DFT results

formula & symmetry & case & theory & remark & result & experiment \\
\hline
MoO$_{9}$W$_{2}$ & P$\bar{3}$m1 & +1.6% axial strain in the [0001] direction & PBEsol & - & mean transverse strain -0.585 % & - \\
L12 MnPt$_{3}$ & Pm$\bar{3}$m & spins antiparallel between neighbouring (001) planes & PBE & - & density of states within about 0.4 eV of the Fermi level 0.877 states/eV per atom; largest spin moment on one atom 3.712 μB & MnPt3 (Pm-3m): ordered moment 3.6 μB (for Mn, 77 K, neutron diffraction with magnetization) \\
Ag$_{2}$NiPd & Pmmm & +0.8% equibiaxial strain in (010) & RPBE & doubtful & density of states within about 0.2 eV of the Fermi level 0.993 states/eV per atom; spin polarisation near the Fermi level -59.74 % & - \\
AlPO4 & I-4 & - & PBEsol & - & lowest optical phonon at the zone centre (negative if imaginary) 112.8 cm⁻¹; mean electronic relative permittivity 2.153; long-wavelength refractive index (mean over directions) 1.467; birefringence (extraordinary less ordinary index) 0.003 & AlPO4 (P3221): electronic permittivity 2.32 (in the basal plane, optical value quoted from Weber's handbook); AlPO4 (cristobalite type): refractive index 1.465 (at 589 nm) \\